{"formula": "SnC₂H₆F₂", "sg": "P2₁/c, monoclinic", "xc": "r2SCAN+rVV10", "calculated least direct gap [eV]": 4.68}
{"formula": "CaZn₂Al₂Ge₂", "sg": "P6̄m2, hexagonal", "xc": "r2SCAN", "plasma energy in r2SCAN [eV]": 2.84, "resistivity at 300 K of a square wire 8 nm wide in r2SCAN [μΩ cm]": 46.7, "phonon-limited resistivity at 77 K by Ziman's formula in r2SCAN [μΩ cm]": 3.57, "Drude lifetime of the electrons at 300 K in r2SCAN [fs]": 27.7, "rise of the phonon-limited resistivity with temperature at 300 K in r2SCAN [% per K]": 0.363, "ratio of the highest to the lowest resistivity by direction": 6.17}
{"formula": "CdAl₂SnP₄", "sg": "P4̄, tetragonal", "case": "temperature: 300", "xc": "Boltzmann equation in PET-MAD, on a structure that the potential relaxed and DFT didn't", "share of the lattice thermal conductivity that is tunnelling between modes at 300 K by the Boltzmann equation in a learned potential [%]": 1.58, "share of the heat-carrying phonons' scattering that is by four-phonon collisions at 300 K by the Boltzmann equation in a learned potential [%]": 9.5, "free path beyond which half of the heat is carried at 300 K by the Boltzmann equation in a learned potential [nm]": 221.9, "lattice thermal conductivity along a at 300 K by the Boltzmann equation in a learned potential [W/(m K)]": 14.87, "lattice thermal conductivity along b at 300 K by the Boltzmann equation in a learned potential [W/(m K)]": 14.87, "lattice thermal conductivity along c at 300 K by the Boltzmann equation in a learned potential [W/(m K)]": 8.18}
{"formula": "Sr5Se14", "sg": "P-4", "xc": "r2SCAN+rVV10", "magnetic moment [μB/atom]": 0.00}
{"formula": "SrNiH₃ (202̄1) surface", "sg": "P6₃/mmc, hexagonal", "case": "spin-paired calculation", "xc": "r2SCAN", "surface energy [J/m2]": 0.85}
{"formula": "BSb₃N", "sg": "P321, trigonal", "case": "wavelength: 633, thickness: 10", "xc": "r2SCAN", "mean absorption of a small sphere in water from 400 to 700 nm [μm² per μm³]": 15.9, "mean absorption of a small sphere in water from 700 to 1350 nm [μm² per μm³]": 2.3, "mean ε2 of the transitions between bands from 800 to 2500 nm": 77.1}
{"formula": "Cu2GeO4", "sg": "I41/amd", "case": "temperature: 300", "xc": "Boltzmann equation in PET-MAD, on a structure that the potential relaxed and DFT didn't", "share of the lattice thermal conductivity that is tunnelling between modes at 300 K by the Boltzmann equation in a learned potential [%]": 3.63, "share of the heat-carrying phonons' scattering that is by four-phonon collisions at 300 K by the Boltzmann equation in a learned potential [%]": 7.8, "free path beyond which half of the heat is carried at 300 K by the Boltzmann equation in a learned potential [nm]": 43.7, "lattice thermal conductivity along a at 300 K by the Boltzmann equation in a learned potential [W/(m K)]": 18.42, "lattice thermal conductivity along b at 300 K by the Boltzmann equation in a learned potential [W/(m K)]": 18.42, "lattice thermal conductivity along c at 300 K by the Boltzmann equation in a learned potential [W/(m K)]": 4.38}
{"formula": "Ta₂VWSe₆", "sg": "P6₃22, hexagonal", "case": "temperature: 300", "xc": "Boltzmann equation in r2SCAN", "remark": "without scattering by spins", "mean lattice thermal conductivity in r2SCAN at 300 K [W/(m K)]": 10.4, "lattice thermal conductivity in its worst direction at 300 K by the Boltzmann equation in r2SCAN [W/(m K)]": 3.96, "ratio of the best direction's lattice thermal conductivity to the worst's at 300 K by the Boltzmann equation in r2SCAN": 3.44}
{"formula": "CoSe", "sg": "F4̄3m, cubic", "xc": "r2SCAN, at 300 K with vibrations", "volume at 300 K with vibrations by r2SCAN [Å³ per atom]": 21.19, "measured": "CoSe (P63/mmc): volume = 15.12 Å³/atom (diffraction)"}
{"formula": "MgZn₄O₅", "sg": "I4/m, tetragonal", "xc": "HSE06", "calculated band gap [eV]": 3.17, "measured": "Zn0.8Mg0.2O (alloy, wurtzite, P63mc): optical gap = 3.75 eV (film, 300 K, nominal composition, Mg fraction 0.1725 by EDX, Tauc plot of absorption)"}
{"formula": "PbTe", "sg": "P6₃/mmc, hexagonal", "case": "temperature: 300, bands: hse06, carriers: holes, doping: 19", "xc": "strained cells' stresses (r2SCAN+rVV10)", "longitudinal modulus, as AMSET was given it [GPa]": 76}
{"formula": "CsGaSb₄", "sg": "Pnma, orthorhombic", "case": "gap: G0W0, wavelength: 589, thickness: 30", "xc": "r2SCAN+rVV10 with independent particles and G0W0's gap, at long wavelengths", "long-wave refractive index by independent particles": 3.25, "long-wave birefringence by independent particles": 0.284}
{"formula": "YTi₃O₆", "sg": "Ia3̄, cubic", "case": "j: 0.1, double counting: following, bands: r2scan, kelvin: 600, wavelength: 633", "xc": "r2SCAN+DMFT at 600 K with J = 0.1 eV and no U on the anions, paramagnetic, from the conductivity under 0.5 eV", "remark": "as a metal, which may be false", "plasma energy of the conductivity under 0.5 eV by DMFT [eV]": 2.00}
{"formula": "V₇SbO₂₀", "sg": "P1, triclinic", "xc": "HSE06", "calculated band gap [eV]": 2.93}
{"formula": "ZnPdO₂", "sg": "P4₂/mmc, tetragonal", "xc": "r2SCAN", "bulk modulus [GPa]": 164}
{"formula": "Na₄Tl₄Al₆Si₆O₂₄BrF", "sg": "R3, rhombohedral", "xc": "r2SCAN", "bulk modulus [GPa]": 56}